Computed values

When Ga2In2S3Se [P3m1, #156] is calculated with PBE+D3(BJ), the lattice constant a is 3.764 Å and the lattice parameter c is 16.08 Å.

We ran GGA-PBEsol on the (010) facet of Si4TaW [Cmmm, #65] (thickness t = 11.9 Å) and found that its mean nearest-neighbour (NN) spacing is 2.560 Å, its film thickness (nucleus to nucleus) is 10.36 Å and its minimum atomic pair distance r_min is 2.535 Å.

We ran SevenNet-0 (machine-learned potential) on antimony-site tellurium (TeSb) (site 4 of 8) in Al5In3Sb8 [Pm, #6] (substituted fraction x = 1/16) and found that its substitution energy E_sub is -0.27 eV.

When Al5InN6 [P3m1, #156] is calculated with DFT-LDA, the lattice constant a is 3.154 Å and the lattice parameter c is 15.36 Å.

When the (110) facet of CoMoTa2 [Fm-3m, #225] (thickness t = 8.9 Å) is calculated with GGA-PBEsol, the D(E) averaged from about 0.2 eV below to about 0.2 eV above EF is 0.865 states/eV per atom, the spin polarisation in the vicinity of the Fermi level is 7.57 % and the largest atomic spin magnetic moment is 0.890 Bohr magnetons.

When the (010) facet of GeSi [Cm, #8] (6.0 Å layer with hydrogen surface passivation) is calculated with GGA-PBE, the conduction band minimum below the vacuum level is 3.33 eV.

We ran DFT-LDA on the (110) facet of rock salt titanium(IV) carbide [Fm-3m, #225] (thickness t = 4.6 Å) (remark: doubtful: it includes the strain energy of another functional's geometry) and found that its surface energy σ is 4.20 J/m². Experiment gives TiC (Fm-3m) a mean surface energy of 1.19 J/m² (face).

We ran HSE06@PBE on the (010) facet of stannous sulfide [Pnma, #62] (thickness t = 4.0 Å) and found that its theoretical band gap is 1.82 eV. Measurements on bulk SnS (orthorhombic, Pnma) find a band gap of 1.1 eV (approximate).

When magnesium-site lithium (LiMg) in Ag2Mg [Immm, #71] (substituted fraction x = 1/9) is calculated with DFT-LDA, the lattice constant a is 3.159 Å, the unit cell dimension b is 3.591 Å, the lattice parameter c is 8.710 Å, the mean dopant–neighbour distance over the 12 closest atoms is 2.833 Å and the volume change per atom is -0.632 %.

When a freestanding sheet of γ-gallium monoselenide [R3m, #160] (4-layer-thick film) is calculated with r²SCAN+D3(BJ), the theoretical band gap is 1.57 eV. When GaSe (R3m) is measured, the band gap is 3.5 eV (film, doped, 1 layer, 77 K, Scanning tunnelling spectroscopy).

We ran GGA-PBEsol on nickel-site silver (AgNi) (next to 4 Ni and 6 Si) in CoNi3Si4 [Pmn21, #31] (Ag doping level: 8.33%) and found that its lattice constant a is 3.274 Å, its unit cell dimension b is 10.34 Å, its lattice parameter c is 5.670 Å, its mean dopant–neighbour distance over the 10 closest atoms is 2.580 Å and its volume change per atom is 2.347 %.

We ran GGA-PBEsol on a neutral zinc vacancy defect (VZn) in AlInO4Zn [Imma, #74] (28-atom supercell) and found that its cell spin magnetic moment is 2 Bohr magnetons and its largest atomic spin magnetic moment is 0.431 Bohr magnetons.

We ran PET-OMAD-S+D3(BJ) (machine-learned potential) on PbS3Zr [Pnma, #62] and found that its volume is 21.4 Å³ per atom. As measured, PbS3Zr (Pnma) has a volume of 23.63 Å³/atom (diffraction).

When a neutral Y vacancy in YIn3N4 [Pm-3m] (32-atom cell) is calculated with DFT-LDA (remark: doubtful), the D(E) averaged from about 0.4 eV below to about 0.4 eV above EF is 0.429 states/eV per atom.

When Pd2Ni3 [Immm] is calculated with MACE-MPA-0 (machine-learned potential), the shear modulus (VRH average) is 61.65 GPa and the isotropic Young's modulus in the Voigt–Reuss–Hill (VRH) scheme is 166.0 GPa.

When indium-site cadmium (CdIn) (site 2 of 2) in GaIn2P3 [P3m1, #156] (substituted fraction x = 1/8) is calculated with LAK (remark: doubtful: it includes the strain energy of another functional's geometry), the substitution energy E_sub is 1.38 eV.

We ran GGA-PBE on the (010) facet of CoPdSi2 [P21/m, #11] (thickness t = 4.9 Å) and found that its mean nearest-neighbour (NN) spacing is 2.269 Å, its film thickness (nucleus to nucleus) is 3.342 Å and its minimum atomic pair distance r_min is 2.206 Å.

We ran revTPSS on yttrium-site hafnium (HfY) (site 1 of 2) in Ni2SiTeY2 [R3m, #160] (substituted fraction x = 1/8) (remark: doubtful: it includes the strain energy of another functional's geometry) and found that its substitution energy E_sub is 0.48 eV.

When the (010) facet of alpha-cadmium diphosphide (thickness t = 11.0 Å) is calculated with r²SCAN, the surface energy σ is 0.79 J/m².

We ran GGA-PBE on the (110) surface of zinc-blende GaN [F-43m] (6.4 Å film) (remark: doubtful: it includes the strain energy of another functional's geometry) and found that its surface energy σ is 2.00 J/m².

When MgO6Zn5 [R3, #146] is calculated with MACE-MPA-0+D3(BJ) (machine-learned potential), the E_f is -1.79 eV per atom.

When the (10-11) facet of corundum-type diindium trioxide [R-3c, #167] (thickness t = 9.2 Å) is calculated with PET-OMat-S+D3(BJ) (machine-learned potential), the surface energy σ is 1.69 J/m².

We ran rev-vdW-DF2 on carbon-site boron (BC) (next to 4 Si) in C2SiW [P3m1, #156] (substituted fraction x = 1/16) and found that its D(E) averaged from about 0.4 eV below to about 0.4 eV above EF is 0.286 states/eV per atom.

When germanium-site gallium (GaGe) (site 1 of 2) in GeN4SiSn [Pm, #6] (substituted fraction x = 1/4) is calculated with LAK, the cell spin magnetic moment is 1 Bohr magnetons and the largest atomic spin magnetic moment is 0.364 Bohr magnetons.

When Ga4PSb3 [P-43m, #215] is calculated with revPBE+D3(BJ) (remark: doubtful: it includes the strain energy of another functional's geometry), the ΔE_mix vs. F-43m GaSb and F-43m GaP is 43.21 meV/atom.

We ran GGA-PBEsol on the (001) facet of dicalcium cuprate [Immm, #71] (thickness t = 18.1 Å) (remark: doubtful) and found that its D(E) averaged from about 0.2 eV below to about 0.2 eV above EF is 0.113 states/eV per atom.

We ran GGA-PBE on H2InCrO4 [Pm] and found that its largest atomic spin magnetic moment is 2.842 Bohr magnetons.

When the (100) facet of TaW [Cmmm, #65] (thickness t = 4.9 Å) is calculated with EAM (force field), the surface energy σ is 2.65 J/m².

When K2NbO6Ta [P4mm, #99] is calculated with vdW-DF2 (remark: doubtful: it includes the strain energy of another functional's geometry), the E_f is -2.99 eV per atom.

When the (111) facet of L12 Mg3Sn (thickness t = 12.8 Å) is calculated with DFT-LDA (remark: doubtful: it includes the strain energy of another functional's geometry), the surface energy σ is 0.64 J/m².

When titanium-site zirconium (ZrTi) (15-fold site) in Nb3Si6Ti7 [P-62m, #189] (substituted fraction x = 1/14) is calculated with PET-OMat-S (machine-learned potential), the substitution energy E_sub is -0.15 eV.

We ran r²SCAN on the (001) surface of Mg2ZnSi2 [P2/c] (13.3 Å film) and found that its D(E) averaged from about 0.2 eV below to about 0.2 eV above EF is 0.114 states/eV per atom.